DFT (LDA) run on Mg2CdSe3 (Cmc21) finished: computed Eg = 1.67 eV
DFT-HSE06 run on cubic ordered Mg0.5Cd0.5Al2O4 (F-43m) finished: computed Eg = 5.40 eV
DFT-HSE06 run on rhombohedral AlLiO2 (R-3m) finished: computed Eg = 5.66 eV
HLE16 run on orthorhombic AuAgY2Ca2Te6 (Amm2), (001)-plane biaxial strain: +2%, cell clamped out of plane finished: computed Eg = 1.29 eV
DFT-PBEsol run on CuO (F-43m), -1.2% uniaxial strain along [110] finished: computed Eg = 0.00 eV
DFT-HSE06 run on wolframite-type TaScO4, uniaxial ε_[010] = -3%, ε⊥ = 0 finished: computed Eg = 5.88 eV
DFT-HSE06 run on trigonal ordered In0.75Al0.25As (P3m1) finished: computed Eg = 0.81 eV
HSE12 run on orthorhombic CuSr2O3 (Immm), ε_biax = -1.2% in the (001) plane finished: computed Eg = 0.00 eV [measured: unstrained CuSr2O3 (single-chain cuprate, Immm): band gap = 1.5 eV]
RS-DDH run on 3R-WSe2 (R3m), +0.5% biaxial strain in the (0001) plane finished: computed Eg = 1.41 eV [measured: unstrained WSe2 (P63/mmc): band gap = 1.21 eV (indirect, bulk)]
DFT (LDA) run on tetragonal SnSc2 (I4/mmm) finished: computed Eg = 0.00 eV
DFT-HSE06 run on trigonal Zn5MgSe6 (P3m1), same cell size and shape as MgZn5S6 finished: computed Eg = 3.18 eV
TPSS run on monoclinic ordered Mo0.5W0.5Pt5 (C2/m) finished: computed Eg = 0.00 eV
DFT-HSE06 run on rhombohedral LaSrPSe (R3m), ε_biax = +0.8% in the (0001) plane finished: computed Eg = 1.65 eV
DFT-r2SCAN run on tetragonal Sn4CuNi (P4/mmm), +3.6% shear deformation between [110] and [001] finished: computed Eg = 0.00 eV
DSH run on orthorhombic NaNO3 (Pmmn) finished: computed Eg = 8.29 eV
DFT-HSE06 run on TaNiCu2 (P4mm) finished: computed Eg = 0.00 eV
AM05 run on tetragonal InAgS2, ε_biax = -1.5% in the (001) plane finished: computed Eg = 0.42 eV [measured: unstrained InAgS2 (chalcopyrite, I-42d): band gap = 1.9 eV (direct, at unspecified low temperature, electroreflectance)]
HSE12 run on cubic W5V3 (Im-3m) finished: computed Eg = 0.00 eV
r²SCAN50 run on cubic ZnO2 finished: computed Eg = 8.44 eV [measured: ZnO2 (Pa-3): band gap = 4.5 eV (nanostructure, optical measurement)]
B1WC run on K2Al2P2S (C2/m) finished: computed Eg = 2.98 eV
DFT-HSE06 run on monoclinic ordered MgSnP1.5Sb0.5 (C2) finished: computed Eg = 1.52 eV
DFT-HSE06 run on orthorhombic ZnNbTi (Imm2), same cell size and shape as TiNbAl finished: computed Eg = 0.00 eV
HSEsol+SOC run on Mo10AlSn (C2/m) finished: computed Eg = 0.00 eV
evGW@r²SCAN run on rhombohedral ordered Mg0.5Cd0.5O (R3m), under 2 GPa pressure finished: computed Eg = 2.77 eV
DFT-HSE06 run on rhombohedral ordered Cd0.4Zn0.6S0.2Se0.8 (R3m), ε_biax = -1.5% in the (11-20) plane finished: computed Eg = 1.84 eV
MN15 run on Sr2Cu2MgO2Se2 (I4/mmm) finished: computed Eg = 4.12 eV
DFT-HSE06 run on Hf4ZnGeC2 (P-6m2) finished: computed Eg = 0.00 eV
PBEsol+D3(BJ) run on hexagonal Mg3N2 (P63/mmc) finished: computed Eg = 1.38 eV [measured: Mg3N2 (Ia-3): band gap = 2.8 eV]
DFT-HSE06 run on tetragonal NbTiLa2Ge2 (P-4m2), (001)-plane biaxial strain: +2%, cell clamped out of plane finished: computed Eg = 0.00 eV
DFT-r2SCAN run on chalcopyrite ZnSnN2 (I-42d), +0.5% biaxial strain in the (001) plane finished: computed Eg = 0.37 eV
PBE0 run on monoclinic ZrO2 finished: computed Eg = 5.97 eV [measured: band gap = 5.5 eV]
DFT-HSE06 run on tetragonal Al5PtNi4 (P4/mmm) finished: computed Eg = 0.00 eV